Q: What does vdW-DF-cx give for Ca18ScGa17Se18S27 (space group P3m1)?
A: The atomic volume is 24.1 Å^3/atom.

Q: What does DFT-r2SCAN give for Pb15Zr16WO48 (space group P1, No. 1)?
A: The atomic volume is 14.4 Å^3/atom.

Task: estimate the r²SCAN+rVV10 result for Ta2NiS6 (space group C2/m, No. 12).
Answer: atomic volume 19.0 Å^3/atom

Task: estimate the DFT-r2SCAN result for Mg31Ru32GaP32 (space group Cm, No. 8).
Answer: atomic volume 14.6 Å^3/atom

Q: What does DFT-HSE06 give for rubidium calcium tantalate (space group P4/mmm, No. 123)?
A: The atomic volume is 14.4 Å^3/atom.
Experiment gives it a volume of 13.99 Å³/atom (diffraction).

Task: estimate the HSE06+D3 result for CdIn2Te2Se2 (space group C2, No. 5).
Answer: atomic volume 30.6 Å^3/atom

Q: What does DFT-r2SCAN give for K2NaBP2 (space group C2/m, No. 12)?
A: The atomic volume is 27.1 Å^3/atom.
Measurements on K2NaBP2 (C2/m) find a volume of 27.16 Å³/atom (diffraction).

Q: What does DFT-r2SCAN give for Mn3Ni7Ge2 (space group I4/mmm, No. 139)?
A: The atomic volume is 11.8 Å^3/atom.

Q: What does DFT-r2SCAN give for Hf3Ge (space group Pm-3m, No. 221)?
A: The atomic volume is 19.7 Å^3/atom.

Task: estimate the r²SCAN+rVV10 result for AgAsO3 (space group P-1, No. 2).
Answer: atomic volume 14.0 Å^3/atom
Experimentally, AgAsO3 (Pca21) has a volume of 13.57 Å³/atom (diffraction).

Task: estimate the DFT-r2SCAN result for MnCoAl5 (space group P4/mmm, No. 123).
Answer: atomic volume 14.7 Å^3/atom

Task: estimate the DFT-r2SCAN result for AlMo4Se8 (space group F-43m, No. 216).
Answer: atomic volume 20.7 Å^3/atom

Q: What does r²SCANh give for Ca7Pd8SnTe8O48 (space group P-3)?
A: The atomic volume is 12.9 Å^3/atom.

Task: estimate the DFT-PBEsol result for Sc2MgN (space group P63/mmc, No. 194).
Answer: atomic volume 17.4 Å^3/atom

Task: estimate the DFT-HSE06 result for ilmenite-type zinc metasilicate (space group R-3, No. 148).
Answer: atomic volume 9.0 Å^3/atom
In experiments on ZnSiO3 (C2/c), the volume is 11.05 Å³/atom (diffraction).

Task: estimate the DFT-r2SCAN result for ScMg3Zn4 (space group P4/mmm).
Answer: atomic volume 17.5 Å^3/atom

Q: What does r²SCANh give for Mg27Se26S (space group Fm-3m, No. 225)?
A: The atomic volume is 20.3 Å^3/atom.

Task: estimate the r²SCAN+rVV10 result for Ag2Ga2Te3S (space group C2, No. 5).
Answer: atomic volume 27.6 Å^3/atom

Task: estimate the r²SCAN+rVV10 result for Ag16AuSn7Te8S16 (space group Cm, No. 8).
Answer: atomic volume 26.3 Å^3/atom

Q: What does DFT-r2SCAN give for YNiIn (space group P-62m, No. 189)?
A: The atomic volume is 20.0 Å^3/atom.

Task: estimate the DFT-r2SCAN result for KIn5S8 (space group C2/m, No. 12).
Answer: atomic volume 24.0 Å^3/atom

Q: What does r²SCAN+U give for LaFe(BO3)2 (space group R-3, No. 148)?
A: The atomic volume is 11.3 Å^3/atom.

Task: estimate the r²SCAN+rVV10 result for CaZrTeO6 (space group P312, No. 149).
Answer: atomic volume 13.5 Å^3/atom

Q: What does DFT-r2SCAN give for Na2PdO2 (space group Immm)?
A: The atomic volume is 13.4 Å^3/atom.